BEEF-vdW predicts that TaRh (P4/mmm) has an incompressibility of 233 GPa. GGA-PBEsol predicts that ordered In0.25Ga0.25Al0.5P (Cm) has an average volume per atom of 21.5 Å3/atom. PBEsol+SOC predicts that Au2SnCuIn2 (P-4m2) (remark: doubtful: it includes the strain energy of another functional's geometry) has an E_f of -0.08 eV per atom. HISS predicts that ZrSc2Fe3Pt6 (C2/m) has a magnetization M of 0.72 μ_B/atom. HSE06 hybrid DFT gives KHg2InSe4 (I222) an E_f of -0.66 eV per atom. PET-OMat-S (machine-learned potential) predicts that Co3Sn2Ge2 (Immm) has an average volume per atom of 15.8 Å3/atom. MACE-MPA-0 (machine-learned potential) predicts that MgAgInAl (Cm) (remark: without LO-TO splitting) has a highest optical phonon frequency at Γ of 226 cm-1. SCAN+rVV10 gives NbNi6Si (P-6m2) a density of states within about 0.2 eV of the Fermi energy of 0.381 states/eV per atom. HSE06 hybrid DFT predicts that MoW2N3 (R32) has a calculated band gap Eg of 0.00 eV. r2SCAN meta-GGA predicts that ordered TiTa0.5Nb0.5C2 (Pmm2) has an E_f of -0.93 eV per atom. r2SCAN meta-GGA gives ordered BeS0.2Te0.8 (R3m) (remark: without LO-TO splitting) a highest optical phonon frequency at Γ of 586 cm-1. DFT-LDA predicts that TiSn2 (I4/mcm) (remark: doubtful: it includes the strain energy of another functional's geometry) has an E_f of -0.27 eV per atom. r2SCAN meta-GGA predicts that TiSiC2 (P63mc) (at 20 GPa) has a unit cell dimension a of 3.151 Å, a length of lattice vector c of 9.936 Å, a volumetric mass density of 3.886 g/cm3, a mean nearest-neighbour distance of 1.862 Å, a shortest Si nearest-neighbour distance of 1.824 Å and a longest Si–X distance (X = first-shell neighbor) of 1.882 Å. r2SCAN meta-GGA gives Sc2PbSnO6 (R3) a calculated min. direct gap of 2.830 eV. GGA-PBEsol predicts that HfSnGe2O8 (Cmm2) has a calculated band gap Eg of 1.78 eV. r2SCAN meta-GGA predicts that Cu2CdSnSe3Te (Cm) has an average volume per atom of 25.9 Å3/atom. HSE12 gives V3W5 (Im-3m) (remark: without LO-TO splitting) a highest optical phonon frequency at Γ of 311 cm-1. Experiment gives unstrained CuSbS2 (Pnma) a smallest direct gap of 1.45 eV (powder, diffuse reflectance). HSE06 hybrid DFT gives chalcostibite copper antimony disulfide (-2.4% isotropic strain within the (100) plane) a calculated min. direct gap of 1.821 eV. GAM predicts that CsO2Cl (C2/c) (remark: doubtful: it includes the strain energy of another functional's geometry) has an E_f of -0.60 eV per atom. r2SCAN meta-GGA predicts that In2Ti2O7 (C2/m) (-1% biaxial strain in the (001) plane) has a strain energy Es of 1.865 meV per atom and a mean in-plane normal stress in the tension-positive convention of -2.198 GPa. GGA-PBEsol gives rock-salt lead(II) selenide (Fm-3m) (uniaxial [111] strain of -1.2%) a lowest optical-branch frequency at the BZ center (negative for an imaginary mode) of 52.15 cm-1. HSE06 hybrid DFT predicts that ScZr4In (Cmmm) has an average volume per atom of 23.2 Å3/atom. In experiments on CaWO4 (scheelite, I41/a), the density is 6.116 g/cm³. r2SCAN meta-GGA gives CaWO4 (calcium tungsten oxide) (P2/c) a unit cell dimension a of 5.161 Å, a cell length b of 5.716 Å, a length of lattice vector c of 5.188 Å, a volumetric mass density of 6.265 g/cm3, a mean nearest-neighbour distance of 1.907 Å and a lattice angle β of the conventional cell of 94.24 degrees. HISS predicts that HfGeS2 (R-3m) (lattice fixed to that of HfSnS2) has a calculated band gap Eg of 0.00 eV.